First-principles data

formula & space group & system & method & remark & result & lab value \\
\hline
Ca3FeNb2O9 & P-3m1, no. 164 & - & HSE06 & - & highest spin moment of any atom 3.723 μ_B & - \\
CdMn4Se4Te & Cm, no. 8 & at the lattice parameters of CdZn4Se4Te & HISS & - & highest spin moment of any atom 4.535 μ_B & - \\
SrMoF6 & P312, no. 149 & (11-20) biaxial strain, ε_∥ = +1.6%, ε_⊥ = 0 & HLE17 & - & highest spin moment of any atom 1.791 μ_B & - \\
Li2CrOF5 & Cm, no. 8 & - & PBEsol & - & highest spin moment of any atom 0.845 μ_B & - \\
Cu2MnI4 & I-42m, no. 121 & - & LDA & - & highest spin moment of any atom 4.598 μ_B & - \\
WVS2Se2 & P-6m2, no. 187 & - & r2SCAN+D3(BJ) & - & highest spin moment of any atom 1.044 μ_B & - \\
Cs2MoF5 & P4/mmm, no. 123 & - & vdW-DF2 & not the ground state & highest spin moment of any atom 2.509 μ_B & - \\
AgCuF6 & P312 & - & HISS & - & highest spin moment of any atom 1.328 μ_B & - \\
RbScMnCl6 & P312, no. 149 & - & TASK & - & highest spin moment of any atom 4.638 μ_B & - \\
CuMn2As2O8 & P-1 & on the lattice of CuZn2As2O8 & r2SCAN+rVV10 & - & highest spin moment of any atom 4.267 μ_B & - \\
Ba2CuNiO4 & C2/m, no. 12 & -3% biaxial strain parallel to (001) & PBEsol+SOC & - & highest spin moment of any atom 0.462 μ_B; maximum magnitude of the site-projected orbital moment 0.017 μ_B & - \\
Mg2Mn3O8 & P63mc & - & BEEF-vdW & - & highest spin moment of any atom 2.801 μ_B & - \\
Ag2MnGeS4 & I-4, no. 82 & - & HSE06 & - & highest spin moment of any atom 4.459 μ_B & - \\
LaMnSbO6 & P312, no. 149 & -1% biaxial strain parallel to (10-10) & B3PW91 & - & highest spin moment of any atom 2.880 μ_B & - \\
BeMn3Te4 & P3m1, no. 156 & at the lattice parameters of BeCd3Te4 & AM05 & - & highest spin moment of any atom 4.360 μ_B & - \\
NaMnSb & P4/nmm, no. 129 & - & HSE06 & not the ground state & highest spin moment of any atom 4.706 μ_B & ordered moment = 4.08 μB (powder, for Mn, 24 K, neutron diffraction) \\
RbVBr3 & P63/mmc, no. 194 & - & PBEsol+SOC & not the ground state & highest spin moment of any atom 2.609 μ_B; maximum magnitude of the site-projected orbital moment 0.008 μ_B & ordered moment = 1.53 μB (for V, neutron diffraction) \\
InFeBr6 & P-1 & - & PBEsol+U & - & highest spin moment of any atom 3.977 μ_B & - \\
La3MoO6 & R-3, no. 148 & - & PBEsol & not the ground state; doubtful: two programs disagree under PBEsol & highest spin moment of any atom 1.861 μ_B & - \\
CuAgSe4O10 & P-1 & - & HLE16 & - & highest spin moment of any atom 0.007 μ_B & - \\
Ni2GeO4 (nickel orthogermanate) & Fd-3m, no. 227 & at 8 gigapascals & HSE12s & - & highest spin moment of any atom 1.784 μ_B & Ni2GeO4 (spinel, Fd-3m) at ambient pressure: ordered moment = 2.2 μB (for Ni, neutron diffraction) \\
NiPtF6 & R-3, no. 148 & -1.5% biaxial strain parallel to (10-10) & PBEsol+SOC & - & highest spin moment of any atom 1.618 μ_B; maximum magnitude of the site-projected orbital moment 0.123 μ_B & - \\
ZrMn2O6 & P-31m, no. 162 & at 2.5 gigapascals & r²SCAN & not the ground state & highest spin moment of any atom 2.600 μ_B & - \\
VPb2I6 & C2/m & - & HSE06 & - & highest spin moment of any atom 2.691 μ_B & - \\